Computed values

- Cd3Ge5Se2Te6 (Cm, monoclinic): HSE06 (remark: doubtful: the gap is so narrow that the bands may be crossed or inverted) calculated minimum direct energy gap 0.623 eV
- V2TiSrO8 (P-3m1, trigonal): HSE06 calculated minimum direct energy gap 3.733 eV
- TlLiO (P63mc, hexagonal): HSE06+D3 calculated minimum direct energy gap 2.067 eV, ΔE relative to Pmmn 110.1 meV per atom
- Sr2Ta2O7 (Cmc21), +0.75% uniaxial strain along [010]: HSE06 calculated minimum direct energy gap 4.383 eV [observed: unstrained Sr2Ta2O7 (Cmcm): band gap = 4.6 eV]
- CaCd3O4 (Cmmm, orthorhombic): HSE06 calculated minimum direct energy gap 1.558 eV
- Sr2ZnPBi (P21/m, monoclinic): HSE06 calculated minimum direct energy gap 0.817 eV
- Ag2Ge4O9 (Pca21): TASK calculated minimum direct energy gap 1.748 eV
- C18Br6 (Fdd2), at 3 GPa: PBEsol+D3(BJ) calculated minimum direct energy gap 1.329 eV
- C3H6N8O6 (P-1, triclinic): HSE06+D3(BJ) calculated minimum direct energy gap 3.391 eV
- sulfur (S) (P21/c, monoclinic), at p = 2 GPa: vdW-DF calculated minimum direct energy gap 2.258 eV
- ZrHfSe2Te2 (P-3m1, trigonal), (0001) plane strained biaxially by +1%, remaining dimensions unchanged: HSE06+D3(BJ) calculated minimum direct energy gap 1.007 eV
- C8H18N4O6 (P21/c, monoclinic), at p = 2 GPa: LDA calculated minimum direct energy gap 3.339 eV